DFT results

tetragonal O2Si (I41/amd, tetragonal), 8 GPa; HSE06@PBE; calculated electronic band gap: 8.6 eV [lab value: O2Si (amorphous, fused silica) at ambient pressure: band gap 9.0 eV (298 K)]
rhombohedral LaNaS2 (R-3m, rhombohedral), 4.5 GPa; PBE0@PBE; calculated electronic band gap: 3.8 eV
MoReS4, ultrathin sheet, uniaxial ΔL/L0 = -0.8% along the in-plane direction orthogonal to a shortest lattice vector; PBE+rVV10L; work function Φ: 4.5 eV
tetragonal N2NbTi (P4/mmm, tetragonal); LAK (remark: doubtful: it includes the strain energy of another functional's geometry); formation energy: -1.4 eV/atom
rhombohedral BiLi2NbO6 (R3, rhombohedral), uniaxially strained by +2% along [0001]; LAK; hole conductivity effective mass (directional harmonic mean): 1.898 m_e
zinc-blende AlAs (F-43m), +2% biaxial strain in the (111) plane, other dimensions held; WC; energy relative to the unstrained structure: 9.847 meV atom⁻¹; mean in-plane normal stress in the tension-positive convention: 3.244 GPa
orthorhombic ordered Ga0.25Al0.75As (Amm2, orthorhombic), uniaxially strained by +3% along [100]; DFT (PBEsol) (remark: doubtful: the k-mesh, or the interpolation on it, may be too coarse); static dielectric constant: 13
rhombohedral ordered In0.5Ga1.5O3 (R3, rhombohedral), -2.4% biaxial (0001) strain at constant perpendicular cell length; GFN1-xTB (tight binding); energy relative to the unstrained structure: 13.91 meV atom⁻¹; mean in-plane normal stress in the tension-positive convention: -8.799 GPa
orthorhombic Li2PdS2 (Immm, orthorhombic); DFT (PBEsol); average electron effective mass: 0.38 m_e
ZrSiS (P4/nmm), +1.6% uniaxial strain along [100]; r2SCAN meta-GGA (remark: doubtful: differences from other cells or methods may come from unequal k-meshes, smearings or other settings); minimum optical phonon frequency ω_min at the Γ point (imaginary modes negative): 128.1 cm-1
trigonal CdHgS4Zn2 (P3m1, trigonal), +3% biaxial (0001) strain at constant perpendicular cell length; DFT (PBEsol); hole conductivity effective mass (directional harmonic mean): 0.329 m_e; energy relative to the unstrained structure: 15.97 meV atom⁻¹; mean in-plane normal stress in the tension-positive convention: 3.835 GPa
TaVN2 (P-6m2), at 12 GPa; r2SCAN meta-GGA; V/N: 9 Å³/atom
orthorhombic GeO5W (Amm2, orthorhombic); DFT (PBE); ρ: 6.253 g/cc; average nearest-neighbor distance: 1.871 Å; cell parameter a: 3.727 Å; unit-cell edge length b: 3.756 Å; lattice constant c: 12.77 Å; average of the 5 shortest interatomic distances from the Ge site: 1.911 Å
4H-CSi, -3.6% biaxial (0001) strain at constant perpendicular cell length; DFT-LDA; calculated minimum vertical band gap: 3.158 eV [lab value: unstrained CSi (3C, F-43m): smallest direct gap 5.8 eV (X5v-X1c critical point transition, assigned with band calculation, reflectivity)]
tetragonal NbP (I41md, tetragonal), under biaxial strain of -0.8% in the (001) plane; PET-OMAD-S (machine-learned potential); V/N: 15 Å³/atom
trigonal ordered Ge0.25Si0.75 (P3m1, trigonal), fixed SnSi3 cell; DFT (PBE); average nearest-neighbor distance: 2.484 Å; average of the 4 shortest interatomic distances from the Ge site: 2.513 Å
monoclinic Ba2BiPbS6 (C2/m, monoclinic); DFT (PBE); ρ: 5.121 g/cc; average nearest-neighbor distance: 2.786 Å; cell parameter a: 12.82 Å; unit-cell edge length b: 7.282 Å; lattice constant c: 7.488 Å; β (conventional cell): 125.0 °
trigonal CdSSeZn (P3m1, trigonal); DFT (PBEsol); calculated minimum vertical band gap: 0.471 eV [lab value: Cd0.5Zn0.5S0.5Se0.5 (wurtzite, P63mc): band gap 2.43 eV (film, 300 K, optical transmission)]
monoclinic AlAu (P21/m, monoclinic); PET-OMAD-S (machine-learned potential); V/N: 17 Å³/atom
monoclinic ordered Sn0.25Ge0.75Se (Pm, monoclinic), uniaxially strained by -1.2% along [010]; rev-vdW-DF2 (remark: doubtful); average electron effective mass: 0.22 m_e
zinc blende AsIn, under biaxial strain of -2% in the (001) plane; r²SCAN+D4; V/N: 28 Å³/atom [lab value: unstrained AsIn (F-43m): volume 27.79 Å³/atom (diffraction)]
trigonal CHfNZr (P3m1, trigonal), uniaxially strained by +2.4% along [1-100]; r2SCAN meta-GGA; V/N: 12 Å³/atom
tetragonal CoO6Sr2Te (I4/m, tetragonal); DFT (PBE); net magnetic moment μ: 0.3 μB/atom
BiFeSbTe4, ultrathin sheet; DFT (PBE); near-Fermi-level density of states (DOS, window half-width ≈ 0.2 eV): 0.580 states/eV per atom; spin polarization near EF: -57.56 %; highest spin magnetic moment among all atomic sites: 3.300 Bohr magnetons